How well do first-principles methods describe BaC2O4·H2O (C2/m)?

Volume
- calculated, DFT-PBE: 12.25 Å³/atom
- calculated, r2SCAN+rVV10: 11.41 Å³/atom
- calculated, the RPA on the volume (on r2SCAN's orbitals): 11.59 Å³/atom
- calculated, DFT-HSE06: 11.97 Å³/atom
- calculated, DFT-r2SCAN: 11.7 Å³/atom
- expt.: 11.55 Å³/atom (293 K, diffraction)